Formula & Space group & Case & Theory & Remark & Result & lab value \\
\hline
Al3Ni5 & Cmmm & +1% biaxial strain parallel to (010) & CHGNet 0.3.0 (machine-learned potential) & doubtful: it relaxed to a cell whose proportions differ from the given one's by over 8% & strain energy per atom 1.464 meV atom⁻¹; avg. in-plane stress (+ = tension) 1.862 GPa & - \\
antiperovskite IK3O & - & - & hybrid DFT (HSE06) & - & E_f -1.30 eV/atom & - \\
Br4Cl2Rb2Ti & C2/m & - & DFT (r2SCAN) & - & calculated energy band gap 1.87 eV & - \\
CsCl-type RuTi & - & - & DFT (LDA) & - & electronic DOS in a window of about ±0.2 eV centered on the Fermi energy 0.264 states/eV per atom; average Fermi velocity 7.482 10⁵ m/s & - \\
As2HfNa2 & P-3m1 & at the lattice parameters of Na2ThAs2 & M06-SX & - & calculated Eg (direct) 1.372 eV & - \\
tungstenite (S2W) & P63/mmc & +1% biaxial strain parallel to (0001) & r²SCAN+D3(BJ) & - & calculated Eg (direct) 1.762 eV & S2W (P63/mmc): smallest direct gap 1.97 eV (roughly, as the A exciton's energy, at an unstated temperature, by spectroscopic ellipsometry, on exfoliated multilayer flakes) \\
CsBaIrH6 & F-43m & - & DFT-PBEsol & - & polycrystalline shear modulus in the Voigt-Reuss-Hill approximation 9.08 GPa; VRH Young's modulus 24.79 GPa; elastic stiffness c11 48.02 GPa; elastic stiffness c12 22.09 GPa; elastic stiffness c44 7.13 GPa & - \\
zincblende GeSi & - & - & PBEsol on HSE06 bands + spin-orbit coupling & - & direction-averaged μe at 300 K 937.7 cm²/Vs; electron mobility at 300 K averaged over directions in the strained plane 937.7 cm²/Vs; out-of-plane electron mobility at 300 K under in-plane strain 937.7 cm²/Vs; μh (300 K, directional average) 1426 cm²/Vs; hole mobility at 300 K averaged over directions in the strained plane 1426 cm²/Vs; mobility of holes along the normal to the strained plane at T = 300 K 1426 cm²/Vs & - \\
CoIr4 & R-3m & - & PBEsol+DMFT & - & calculated energy band gap 0.00 eV & - \\
AgAsBa2 & R3m & - & DFT-PBEsol & - & θD^el 147.3 K & - \\
CaO2 & Immm & -1.5% biaxial strain in the (100) plane & SCAN & - & strain energy per atom 3.921 meV atom⁻¹; avg. in-plane stress (+ = tension) -2.846 GPa & - \\
PdPtTl & C2/m & - & DFT (r2SCAN) & - & minimum optical phonon frequency ω_min at the Γ point (imaginary modes negative) 61.73 cm⁻¹ & - \\
FHLi & C2/m & - & hybrid DFT (HSE06) & - & calculated Eg (direct) 9.372 eV & - \\
B4VZr & P6/mmm & superlattice, 2/2 stacking & DFT-PBEsol & - & calculated energy band gap 0.00 eV & - \\
Ge2C3 & C2/m & on the lattice of Si2C3 & LC-ωPBE & - & calculated Eg (direct) 7.401 eV & - \\
MgN4TiZnZr & P2/m & - & AM05 & - & calculated energy band gap 0.76 eV & - \\
Na2LiTaS4 & P-42m & - & DFT (LDA) & - & bulk modulus 11 GPa & - \\
AgHf2V3 & R-3m & - & revTPSS & - & electronic DOS in a window of about ±0.2 eV centered on the Fermi energy 1.099 states/eV per atom & - \\
CaYIr4 & F-43m & - & DFT-PBEsol & doubtful & ρ(300 K) 127.3 micro-ohm cm & - \\
Zr2AuAg & P4/mmm & on the lattice of Zr2AuZn & DFT-PBEsol & - & mean NN distance 2.909 Å; ⟨d⟩ from the Ag site to its 12 NNs 2.982 Å & - \\
AlInN4Sc2 & R3m & +2.25% biaxial strain parallel to (0001) & DFT-PBEsol & - & strain energy per atom 15.65 meV atom⁻¹; avg. in-plane stress (+ = tension) 10.19 GPa & - \\
LiNaRb2Se2 & P-4m2 & - & DFT-PBEsol & - & electron effective mass 0.24 m_e & - \\
AgCuIn & I4mm & ε_biax = -4.5% in the (100) plane, all other strains zero & PET-MAD-S 1.6 (machine-learned potential) & - & minimum optical phonon frequency ω_min at the Γ point (imaginary modes negative) 138.3 cm⁻¹ & - \\
YSc2InN4 & R3m & - & DFT-PBEsol & - & calculated Eg (direct) 1.483 eV & - \\
Cd2Mg3S2Te3 & R3m & +2% biaxial strain parallel to (0001) & AM05 & - & strain energy per atom 5.064 meV atom⁻¹; avg. in-plane stress (+ = tension) 1.399 GPa & - \\
AuZnZr2 & I4/mmm & - & hybrid DFT (HSE06) & - & volume 19.0 A^3/atom & - \\
Ir3Pb2Al & P4/mmm & on the lattice of Ir3Ga2Al & DFT-PBEsol & - & electronic DOS in a window of about ±0.2 eV centered on the Fermi energy 0.764 states/eV per atom & - \\
La2PtSi3 & Pmm2 & - & DFT-PBEsol & - & volume 21.3 A^3/atom & - \\
AsBrCl2 & P1 & pressurized to 2 GPa & HSE06+D3 & - & volume 28.2 A^3/atom & - \\
Ca2O6PbSn & P21/c & - & DFT-PBEsol & - & mean clamped-ion dielectric constant 5.230; orientationally averaged refractive index in the long-wavelength limit 2.287 & - \\
Hf3Se5Te & P3m1 & - & rVV10 & without LO-TO splitting & ω_max(Γ) 213 cm⁻¹ & - \\
scheelite-type BaO4W & - & input structure in space group I41/a & DFT (r2SCAN) & - & polycrystalline shear modulus in the Voigt-Reuss-Hill approximation 26.20 GPa; VRH Young's modulus 69.07 GPa; elastic stiffness c11 98.82 GPa; elastic stiffness c12 58.10 GPa; elastic stiffness c13 44.08 GPa & - \\